DFT results

PBE+D3(BJ) run on trigonal HfSeTe (space group P3m1) finished: lattice constant a = 3.793 Å, lattice constant c = 6.371 Å
r²SCAN run on tetragonal CdO (space group P4₂/mnm), In at the Cd position, 1 of 16 replaced finished: lattice constant a = 6.096 Å, lattice constant c = 3.657 Å, mean distance from the doped site to its 4 nearest neighbours = 2.081 Å, change in volume per atom = 0.099 %
rev-vdW-DF2 run on trigonal MoSeTe (space group P-3m1) finished: lattice constant a = 3.418 Å, lattice constant c = 13.56 Å, density = 7.322 g/cm³, mean distance to the nearest neighbour = 2.610 Å, mean spacing of the layers = 6.779 Å
GGA-PBEsol run on PdNiGeSi (space group Pmc21) finished: lattice constant a = 3.394 Å, lattice constant b = 5.928 Å, lattice constant c = 5.486 Å
GGA-PBEsol run on cubic perovskite BaMoO3 (space group Pm-3m) finished: lattice constant a = 4.011 Å; vs experiment: a = 4.041 Å (cubic perovskite, 300 K, powder XRD)
PBE+D3(BJ) run on poitevinite (H₂CuSO₅), N at the O position (site 2 of 5), 10% N substitution finished: lattice constant a = 4.971 Å, lattice constant b = 5.251 Å, lattice constant c = 7.687 Å, mean distance from the doped site to its 2 nearest neighbours = 1.555 Å, change in volume per atom = -0.470 %
r2SCAN+D3(BJ) run on trigonal ordered GaTe₀.₇₅Se₀.₂₅ (space group P3m1) finished: lattice constant a = 3.997 Å, lattice constant c = 16.80 Å
LDA run on CuPt-ordered In₀.₅Ga₀.₅Sb (space group R3m), S at the Sb position (next to 3 Ga and 1 In), 1 of 14 replaced finished: lattice constant a = 4.416 Å, lattice constant c = 21.61 Å, mean distance from the doped site to its 4 nearest neighbours = 2.566 Å, change in volume per atom = -1.118 %
GGA-PBE run on beta-Si3N4 (space group P63/m), C substituting for N (site 2 of 2), 12.5% C finished: lattice constant a = 7.694 Å, lattice constant c = 2.965 Å, mean distance from the doped site to its 3 nearest neighbours = 1.808 Å, change in volume per atom = 2.655 %
GGA-PBEsol run on ferroselite (FeSe₂), Ir at the Fe position, 1 of 8 replaced finished: lattice constant a = 4.768 Å, lattice constant b = 5.737 Å, lattice constant c = 3.586 Å, mean distance from the doped site to its 6 nearest neighbours = 2.449 Å, change in volume per atom = 2.651 %
GGA-PBEsol run on orthorhombic CrFeAs₂ (space group Pmc2₁) finished: lattice constant a = 3.227 Å, lattice constant b = 6.045 Å, lattice constant c = 5.510 Å, density = 7.961 g/cm³, mean distance to the nearest neighbour = 2.347 Å, shortest distance between two atoms = 2.317 Å
r²SCAN run on Zn2SeTe (space group P3m1), Al substituting for Zn (next to 1 Se and 3 Te), 12.5% Al finished: lattice constant a = 4.200 Å, lattice constant c = 6.848 Å, mean distance from the doped site to its 4 nearest neighbours = 2.583 Å, change in volume per atom = 2.003 %
GGA-PBEsol run on rhombohedral YInAlGaO₆ (space group R3), Sn at the In position, 1 of 4 replaced finished: lattice constant a = 5.290 Å, lattice constant c = 13.26 Å, mean distance from the doped site to its 6 nearest neighbours = 2.241 Å, change in volume per atom = 0.335 %
GGA-PBEsol run on cubic Cr₃Ga (space group Pm-3n), Mn at the Cr position, 1 of 24 replaced (remark: doubtful) finished: lattice constant a = 4.531 Å, mean distance from the doped site to its 14 nearest neighbours = 2.631 Å, change in volume per atom = -0.243 %
GGA-PBEsol run on orthorhombic ordered Ta₀.₂₅Nb₀.₇₅N (space group Fmm2), B at the N position (next to 4 Nb and 2 Ta), 25% B substitution finished: lattice constant a = 5.733 Å, lattice constant b = 5.982 Å, lattice constant c = 10.31 Å, mean distance from the doped site to its 6 nearest neighbours = 2.246 Å, change in volume per atom = 3.874 %
r²SCAN run on triclinic Bi₂V₂O₇Cl (space group P1), closely spaced dopants finished: lattice constant a = 6.795 Å, lattice constant b = 7.167 Å, lattice constant c = 8.293 Å, shortest distance between the two Cl atoms = 3.672 Å
GGA-PBEsol run on cubic PtHgSn (space group F-43m), Ni at the Pt position, 1 of 8 replaced finished: lattice constant a = 6.358 Å, mean distance from the doped site to its 8 nearest neighbours = 2.659 Å, change in volume per atom = -1.694 %
PBE+D3(BJ) run on triclinic ordered ZrSnS₁.₅Se₂.₅ (space group P1), Br at the Se position (site 4 of 5), 1 of 10 replaced finished: lattice constant a = 3.739 Å, lattice constant b = 6.493 Å, lattice constant c = 12.55 Å, mean distance from the doped site to its 3 nearest neighbours = 2.882 Å, change in volume per atom = 0.979 %
GGA-PBEsol run on hexagonal Zr₃O (space group P6₃22) finished: lattice constant a = 5.585 Å, lattice constant c = 5.156 Å; vs experiment: Zr3O (P6322): a = 5.617, c = 5.185 Å (powder, doped, neutron diffraction)
LDA run on cubic ordered Sn₀.₇₅Si₀.₂₅C (space group P-43m) finished: lattice constant a = 4.822 Å
GGA-PBE run on CsCl-type MgPd (space group Pm-3m) finished: lattice constant a = 3.184 Å, density = 6.723 g/cm³, mean distance to the nearest neighbour = 2.758 Å, shortest distance between two atoms = 2.758 Å; vs experiment: a = 3.16 Å (diffraction)
GGA-PBEsol run on SnGe3 (space group C2/m) finished: lattice constant a = 13.82 Å, lattice constant b = 4.174 Å, lattice constant c = 7.244 Å, density = 5.429 g/cm³, mean distance to the nearest neighbour = 2.507 Å, β of the conventional cell = 99.84 °
GGA-PBE run on post-perovskite CaIrO₃ finished: lattice constant a = 3.215 Å, lattice constant b = 9.869 Å, lattice constant c = 7.358 Å; vs experiment: a = 3.143, b = 9.857, c = 7.292 Å (on the paper's own axes)
GGA-PBEsol run on fluorite-type Al₂Cu (space group Fm-3m) finished: lattice constant a = 5.730 Å